Computed values

[GGA-PBEsol] hcp elemental ruthenium in #194: mean atomic volume = 13.3 A^3/atom; vs lab value: volume = 13.55 Å³/atom (diffraction)
[MACE-MPA-0 (machine-learned potential)] TaNb2CN2 in P3m1: mean atomic volume = 11.2 A^3/atom
[SCAN] CNTiW in #8: mean atomic volume = 10.0 A^3/atom
[PBE+D3(BJ)] indium(II) sulfide (InS) in #12: mean atomic volume = 23.0 A^3/atom; vs lab value: InS (Pnnm): volume = 23.29 Å³/atom (diffraction)
[GGA-PBEsol] Mg₂O₃Zn in #164, +1.6% uniaxial deformation along [0001]: mean atomic volume = 9.6 A^3/atom
[GGA-PBE] C₂SiZr in #186: mean atomic volume = 13.4 A^3/atom
[GGA-PBE] ilmenite-type zinc metasilicate: mean atomic volume = 9.3 A^3/atom; vs lab value: ZnSiO3 (C2/c): volume = 11.05 Å³/atom (diffraction)
[GGA-PBE] Ga₈ScTaTi₄ in #12, -1% uniaxial deformation along [001]: mean atomic volume = 16.5 A^3/atom
[DFT-LDA] tin antimonide (SnSb) in #187: mean atomic volume = 25.6 A^3/atom; vs lab value: SnSb (Fm-3m): volume = 28.79 Å³/atom (diffraction)
[PET-OMAD-S+D3(BJ) (machine-learned potential)] Al₂GaIn₂N₅ in #160, under biaxial strain of +1.2% in the (0001) plane: mean atomic volume = 12.6 A^3/atom
[GGA-PBE] In₂Ni₃Pd in #187: mean atomic volume = 16.8 A^3/atom
[MEAM (force field)] Co₃FeMnNi₃ in #115, under biaxial strain of +1% in the (001) plane: mean atomic volume = 11.4 A^3/atom
[optB86b-vdW] cubic lead(II) titanate: mean atomic volume = 12.2 A^3/atom; vs lab value: PbTiO3 (P4mm): volume = 12.67 Å³/atom (158 K, diffraction)
[GGA-PBEsol] Al₂As₂GaP in #71, under an applied pressure of 2 GPa: mean atomic volume = 17.3 A^3/atom
[GGA-PBE] Zr2TiPtSi4 in Pm, +1% biaxial strain in the (001) plane: mean atomic volume = 17.0 A^3/atom
[PET-MAD-S 1.6+D3(BJ) (machine-learned potential)] Cd₃HgSe₆Zn₂ in #156, under biaxial strain of -0.75% in the (0001) plane: mean atomic volume = 26.2 A^3/atom
[MACE-MPA-0 (machine-learned potential)] Au₃Cu₅Sb₈ in #164, under biaxial strain of -2% in the (0001) plane: mean atomic volume = 21.3 A^3/atom
[SevenNet-0+D3(BJ) (machine-learned potential)] AlGaIn₂N₄ in #156, under an applied pressure of 6 GPa: mean atomic volume = 12.9 A^3/atom
[PET-MAD-S 1.6 (machine-learned potential)] ilmenite-type zinc metatitanate, +1.6% uniaxial deformation along [11-20]: mean atomic volume = 10.3 A^3/atom
[GGA-PBEsol] Cd₄IrSr in #51: mean atomic volume = 23.0 A^3/atom
[SevenNet-0 (machine-learned potential)] β-MoB2 in R-3m: mean atomic volume = 9.2 A^3/atom; vs lab value: MoB2 (P6/mmm): volume = 8.14 Å³/atom (diffraction)
[PBE+D3(BJ)] γ-gallium monoselenide, under biaxial strain of -1.5% in the (0001) plane: mean atomic volume = 23.9 A^3/atom; vs lab value: unstrained GaSe (P63/mmc): volume = 24.13 Å³/atom (diffraction)
[DFT-LDA] Ge₃Sb₂Se₃Te₃ in #12, under biaxial strain of +2.4% in the (001) plane: mean atomic volume = 26.9 A^3/atom
[GGA-PBE] AgCu₃Ru₂S₆ in #12: mean atomic volume = 19.8 A^3/atom
[optB88-vdW] HfSSe in #156, +4.5% uniaxial deformation along [0001]: mean atomic volume = 25.0 A^3/atom
[GGA-PBEsol] NbO₄Ti in #119, under biaxial strain of -1.2% in the (001) plane: mean atomic volume = 12.1 A^3/atom
[GGA-PBE] AlAs₂Ga in #156: mean atomic volume = 23.7 A^3/atom
[GGA-PBEsol] C₃O₈Sn in #65: mean atomic volume = 9.2 A^3/atom
[GGA-PBE] anatase-type zirconium(IV) oxide in #141: mean atomic volume = 14.6 A^3/atom; vs lab value: ZrO2 (P21/c): volume = 11.70 Å³/atom (diffraction)
[rVV10] Bi₂NbTa in #44: mean atomic volume = 24.0 A^3/atom
[GGA-PBEsol] Bi₂CaMg₂ in #164: mean atomic volume = 29.5 A^3/atom; vs lab value: volume = 29.76 Å³/atom (diffraction)
[GGA-PBEsol] AsNb₆P₅ in #44, +1.6% uniaxial deformation along [010]: mean atomic volume = 15.9 A^3/atom